DFT results

DFT-HSE06 gives Bi₂S₃O₁₀ (space group C2/c, No. 15) (remark: doubtful: it includes the strain energy of another functional's geometry) a heat of formation of -1.34 eV per atom.
rigid-ion Morse (force field) predicts that Ba₃ZrTi₂O₉ (space group Amm2, No. 38) has a cell volume per atom of 13.5 Å³/atom.
r2SCAN+D3(BJ) predicts that MnAt2 (space group C2/m) has an average electron effective mass of 0.75 m0.
HSE06+D3(BJ) predicts that Al₃Se₂S (space group P3m1, No. 156) has a computed bandgap of 1.82 eV.
DFT-PBEsol gives FePd₆Ru (space group P4/mmm, No. 123) (remark: doubtful) a cell volume per atom of 14.2 Å³/atom.
DFT-PBEsol predicts that ZnLuAlS₄ (space group I4̄, No. 82) has a cell volume per atom of 20.9 Å³/atom.
r2SCAN-L gives AsNO (space group I2₁2₁2₁, No. 24) a cell volume per atom of 14.9 Å³/atom.
DFT-HSE06 gives CdAl4Sb4O (space group R3m) an average electron effective mass of 0.11 m0.
DD-RSH-CAM predicts that NaZrPO5 (space group C2/c) has a computed lowest direct bandgap of 7.949 eV.
As measured, C18H10Cl2O2S2 (P-1) at ambient pressure has an optical gap of 2.08 eV (295 K, optical spectroscopy). HSE06+D3 gives C₁₈H₁₀Cl₂O₂S₂ (space group P1̄, No. 2) (at 4 gigapascals) a computed bandgap of 1.86 eV.
Stillinger-Weber (force field) predicts that Cd3Hg4STe6 (space group R3m) has a cell volume per atom of 32.4 Å³/atom.
MACE-MPA-0 (machine-learned potential) gives BaFePdP2 (space group F222) a polycrystalline shear modulus in the Voigt-Reuss-Hill approximation of 34.69 GPa, a Young's modulus E in the Hill approximation of 89.50 GPa, a highest phonon frequency at q = 0 for the cell used in the calculation of 335.0 cm-1, a Poisson's ratio ν_H in the Hill approximation of 0.290, a longitudinal wave velocity of the polycrystalline aggregate of 4.418 km s⁻¹ and a transverse acoustic velocity v_T in polycrystalline form of 2.403 km s⁻¹.
PET-OMat-S (machine-learned potential) predicts that CaCuAl₄Ge₂ (space group R3̄m, No. 166) has a softest optical mode frequency at q = 0 (negative if unstable) of 71.05 cm-1.
MACE-MPA-0 (machine-learned potential) gives MnGaB (space group Cmmm, No. 65) a polycrystalline shear modulus in the Voigt-Reuss-Hill approximation of 84.80 GPa, a Young's modulus E in the Hill approximation of 216.0 GPa, a Poisson's ratio ν_H in the Hill approximation of 0.274, a longitudinal wave velocity of the polycrystalline aggregate of 6.330 km s⁻¹, a transverse acoustic velocity v_T in polycrystalline form of 3.534 km s⁻¹ and an elastic Debye temperature θ_D of 526.0 K.
DFT-r2SCAN predicts that Sc₄CAs₂ (space group I4/mmm, No. 139) has an elastic modulus C33 of 220.9 GPa, an elastic modulus C44 of 38.67 GPa, a Poisson's ratio ν_H in the Hill approximation of 0.256, a longitudinal wave velocity of the polycrystalline aggregate of 6.299 km s⁻¹, a transverse acoustic velocity v_T in polycrystalline form of 3.606 km s⁻¹ and an elastic Debye temperature θ_D of 449.6 K.
PET-OMat-S (machine-learned potential) gives Pt₂Ni₂AgRu₃ (space group I4mm, No. 107) a cell volume per atom of 14.0 Å³/atom.
DFT-HSE06 predicts that Hg₂Zn₅S₄Se₃ (space group R3m, No. 160) has a computed bandgap of 0.86 eV.
DFT-PBEsol predicts that a 2D sheet of WNI has a work function of 3.39 eV.
rVV10 predicts that RePtS3Se (space group P3m1) (on the lattice of TaPtS3Se) has a density of states within about 0.2 eV of the Fermi energy of 0.510 states/eV per atom, a spin polarization near the Fermi level of 79.32 %, a polycrystalline shear modulus in the Voigt-Reuss-Hill approximation of 13.66 GPa, a Young's modulus E in the Hill approximation of 35.97 GPa, an elastic modulus C11 of 94.16 GPa and an elastic modulus C12 of 59.95 GPa.
PET-OMAD-S (machine-learned potential) predicts that Pd₃ZnO₆ (space group Cmmm, No. 65) (-1.5% [010] uniaxial strain) has a strain energy E_s of 1.813 meV atom⁻¹ and a uniaxial stress (+ tensile, − compressive) of -3.531 GPa.
DFT-PBEsol predicts that BaAu₃Ge (space group I4mm, No. 107) has a heat of formation of -0.52 eV per atom.
DFT (LDA) predicts that ScNi₅ (space group P6/mmm, No. 191) (+6.75% [11̄00]/[112̄0] shear strain) has a density of states within about 0.2 eV of the Fermi energy of 1.007 states/eV per atom, a spin polarization near the Fermi level of -23.79 % and a maximum local spin moment of 0.339 Bohr magnetons.
r2SCAN+rVV10 predicts that Ba₄PtLi (space group C2/m, No. 12) has a density of states within about 0.2 eV of the Fermi energy of 0.843 states/eV per atom.
When NiSi (Pnma) is measured, the volume is 12.09 Å³/atom (diffraction). DFT-r2SCAN gives nickel monosilicide (space group P2₁/c, No. 14) a cell volume per atom of 11.8 Å³/atom.